r2SCAN+rVV10 gives NaCd₂GaTe₄ (I4̄2m) a volume of 34.1 Å³/atom. r²SCAN gives LaFeSi (P4/nmm) a volume of 20.7 Å³/atom. r²SCAN predicts that Y15ThN16 (Im-3m) has a volume of 14.8 Å³/atom. r2SCAN+rVV10 gives TaNi₂SbTe₂ (P2₁/m) a volume of 22.3 Å³/atom. HSE gives Mg₃CdS₄ (Pmn2₁) a volume of 23.4 Å³/atom. rev-vdW-DF2 gives PtBr₂F₂ (P2₁/c) a volume of 21.1 Å³/atom. r2SCAN+rVV10 gives beta-tellurium(VI) oxide a volume of 11.3 Å³/atom. When it is measured, the volume is 11.27 Å³/atom (diffraction). r2SCAN+rVV10 gives KYGeS₃ (Pnma) a volume of 25.2 Å³/atom. r2SCAN+rVV10 predicts that Sc₂HfC₂Bi₂ (R3̄m) has a volume of 19.6 Å³/atom. r²SCAN predicts that FeNi₅Si (P4/mmm) has a volume of 11.4 Å³/atom. r²SCAN gives AgPaO₃ (Pnma) a volume of 14.7 Å³/atom. r²SCAN predicts that Cs₂Mn₂ZnAlAs₄ (C222) has a volume of 26.6 Å³/atom. r2SCAN+rVV10 gives MoAs₂₃Te₂₄Se₂₄ (P1) a volume of 28.7 Å³/atom. r²SCAN predicts that FeIr4Ga3 (R3) has a volume of 14.2 Å³/atom. HSEsol predicts that PbIn₁₅Te₈S₁₆ (Cm) has a volume of 31.7 Å³/atom. r2SCAN+rVV10 predicts that LuSb₃Se₆ (P2₁/c) has a volume of 28.2 Å³/atom. r2SCAN+rVV10 predicts that Ge (P42/ncm) has a volume of 23.2 Å³/atom. In the lab, Ge (Fd-3m) shows a volume of 22.64 Å³/atom (298 K, diffraction). GGA-PBEsol gives LuHf₂Ta₄N₈ (P2/m) a volume of 11.7 Å³/atom. r²SCAN gives SrGa₂B₂O₇ (Cmcm) a volume of 11.7 Å³/atom. Experiment gives it a volume of 11.67 Å³/atom (diffraction). r²SCAN predicts that AgAl6O9 (P2/m) has a volume of 10.8 Å³/atom. HSE predicts that Ru₂ZrAl (Fm3̄m) has a volume of 15.1 Å³/atom. r²SCAN predicts that Ga3F8 (C2/m) has a volume of 14.2 Å³/atom. r²SCAN gives Ba4Pd4H (Pmm2) (no spin) a volume of 27.9 Å³/atom. r²SCAN gives (VO)2P2O7 (Pbcn) a volume of 11.4 Å³/atom. Experiment gives (VO)2P2O7 (Pca21) a volume of 11.83 Å³/atom (diffraction). r²SCAN predicts that calcium metaborate (CaB₂O₄) (P6₃) has a volume of 8.9 Å³/atom. Experiment gives CaB2O4 (Pccn) a volume of 10.35 Å³/atom (diffraction). r2SCAN+U predicts that Cs9K3Mn2W4O24 (P-3m1) has a volume of 21.4 Å³/atom. r2SCAN+rVV10 gives tetraphosphorus trisulfide (P₄S₃) (Pnma) a volume of 24.3 Å³/atom. HSEsol gives copper strontium tin selenide (SrCu₂SnSe₄) (Ama2) a volume of 24.3 Å³/atom. r²SCAN predicts that SmRu₂Si₂ (Pnma) has a volume of 16.7 Å³/atom. r2SCAN+U gives LiCuO₂ (C2/c) a volume of 9.1 Å³/atom. optB86b-vdW gives Sn2O3 (R-3) a volume of 17.1 Å³/atom. r²SCAN predicts that Ti₂WO₇ (C2/m) has a volume of 12.7 Å³/atom.